[PBEsol] rhombohedral Ge₄Si₃ (space group R3m), -1.2% equibiaxial strain in (0001) (remark: doubtful: the gap is so narrow that the bands may be inverted): me* = 0.25 m0
[PBE] orthorhombic Cs₂TiPAs (space group Immm): density = 2.733 g/cm³, average nearest-neighbor distance = 2.891 angstrom, lattice constant a = 4.845 angstrom, unit cell dimension b = 4.988 angstrom, c = 21.09 angstrom, average distance from the Ti site to its 4 nearest neighbors = 2.458 angstrom
[HSE06] hexagonal BN (space group P6̄m2), +2% equibiaxial strain in (0001): theoretical direct band gap = 5.670 eV; vs experimental value: BN (hexagonal layered, P63/mmc): smallest direct gap 6.36 eV (film, 300 K, photocurrent excitation spectroscopy)
[PET-MAD-S 1.6 (machine-learned potential)] rhombohedral MoSn₃S₈ (space group R3̄m): E_f = -0.53 eV per atom
[PBEsol] KTiPI (space group R3m): magnetization M = 0.25 μB/atom
[PBEsol] β-Ge₃N₄ (space group P6₃/m), +0.75% uniaxial deformation along [11̄00] (remark: doubtful): reciprocal of the direction-averaged inverse hole effective mass = 5.229 m0
[PBE0] monoclinic Bi₂Sb₄Se₂Te₇ (space group C2/m) (remark: doubtful: the step to a band edge, which was taken from another method's bands, may not hold here): theoretical direct band gap = 0.477 eV
[PET-OMAD-S (machine-learned potential)] ScGa2BN4 (space group Cm), at 5 GPa: mean atomic volume = 10.3 Å³/atom
[MACE-MPA-0 (machine-learned potential)] cubic ordered InSb₀.₂₅As₀.₇₅ (space group P4̄3m), strained +2.25% in shear between [110] and [001]: energy relative to the unstrained structure = 1.360 meV/atom, shear stress = 0.620 GPa
[PBE] hexagonal Ta₂ZrN₃ (space group P6̄2m): mean atomic volume = 11.9 Å³/atom
[PBE] Cu3Au5 (space group I4/mmm) (remark: doubtful: it includes the strain energy of another functional's geometry): E_f = 0.02 eV per atom
[rev-vdW-DF2] TaWMo2Se8 (space group P3m1): mean atomic volume = 20.9 Å³/atom
[PET-OMat-S (machine-learned potential)] orthorhombic Ga₂AlN₃ (space group Imm2), +1% uniaxial deformation along [010]: energy relative to the unstrained structure = 1.081 meV/atom, σ_uniaxial (tensile > 0) = 2.948 GPa
[PBE] 24R-SiC (space group R3m), -0.75% uniaxial deformation along [112̄0]: c = 60.74 angstrom, density = 3.192 g/cm³, average nearest-neighbor distance = 1.889 angstrom, minimum first-shell distance around C = 1.888 angstrom, distance from carbon to the furthest atom in its first coordination sphere = 1.902 angstrom, average lateral strain = 0.107 %; vs experimental value: unstrained SiC (21R, R3m): a = 3.08, c = 52.89 Å; unstrained SiC (6H, P63mc): density 3.217 g/cm³ (X-ray)
[r2SCAN] barium monoferrite (BaFe₂S₄), +2.4% equibiaxial strain in (001): (001) out-of-plane strain = -0.435 %
[HSE06@PBE] trigonal CaCd₂As₂ (space group P3̄m1), -1% equibiaxial strain in (0001): theoretical direct band gap = 0.842 eV
[rVV10] hexagonal ordered W₀.₇₅Mo₀.₂₅Se₂ (space group P6̄m2): theoretical direct band gap = 1.288 eV
[PBEsol] rhombohedral ordered Ga₀.₂₅In₀.₇₅As (space group R3m): E_f = -0.23 eV per atom
[r2SCAN] Ba2CoGe2O7 (space group P-421m): magnetization M = 0.00 μB/atom; vs experimental value: saturation moment per atom 0.2583 μB (in a saturating field, along c, 0.5 K, pulsed-field magnetization)
[PBE] hexagonal Li₂ZrMoO₄ (space group P6̄m2), -3% equibiaxial strain in (0001): D(E) averaged from about 0.2 eV below to about 0.2 eV above EF = 0.548 states/eV per atom
[WC] orthorhombic K₄ZnSb₂ (space group C222₁): mean atomic volume = 37.8 Å³/atom
[PBE] Ta2NbAsO10 (space group Amm2): distance from oxygen to the furthest atom in its first coordination sphere = 2.002 angstrom
[PET-OMat-S (machine-learned potential)] rhombohedral AgCrS₂ (space group R3m), (0001)-plane biaxial strain: -4.5%, cell clamped out of plane: energy relative to the unstrained structure = 39.82 meV/atom, mean biaxial stress (tension positive) = -8.385 GPa
[PBE+D3(BJ)] hexagonal ZnTe (space group P6₃mc): theoretical band-gap energy = 1.33 eV; vs experimental value: ZnTe (P63mc): band gap 2.3 eV (nanostructure, micro-photoluminescence of single nanowires at room temperature)
[SevenNet-l3i5 (machine-learned potential)] TiCoIrAl (space group Pmmm), +2% biaxial strain in the (010) plane: energy relative to the unstrained structure = 9.148 meV/atom, mean biaxial stress (tension positive) = 5.186 GPa
[r2SCAN] monoclinic Sn₃Si₂GeO₁₂ (space group P2), at 10 GPa: me* = 0.34 m0
[PBEsol] Ga3AlO6 (space group R3), -0.75% uniaxial strain along [0001]: average lateral strain = 0.172 %
[PBE] orthorhombic BaPbSi₂O₆ (space group Amm2) (remark: doubtful: it relaxed to a cell whose proportions differ from the given one's by over 8%): mean atomic volume = 15.2 Å³/atom; vs experimental value: BaPbSi2O6 (Cmcm): volume 15.51 Å³/atom (296 K, diffraction)
[PBE] LuScSi2O7 (space group C2): lattice constant a = 6.685 angstrom, unit cell dimension b = 8.732 angstrom, c = 4.740 angstrom, density = 4.767 g/cm³, average nearest-neighbor distance = 1.737 angstrom, lattice parameter β (conventional cell) = 102.2 degrees
[PBEsol] hexagonal RuCuAl₆ (space group P6̄m2): D(E) averaged from about 0.2 eV below to about 0.2 eV above EF = 0.369 states/eV per atom
[HSE03] SnGeSb₄Te₈, ultrathin sheet, uniaxial strain of +2% parallel to the shortest primitive vector, no Poisson relaxation: valence band maximum below the vacuum level = 5.05 eV
[r2SCAN] rhombohedral Li₈VO₆ (space group R3̄): largest local spin magnetic moment μ_spin = 0.987 μ_B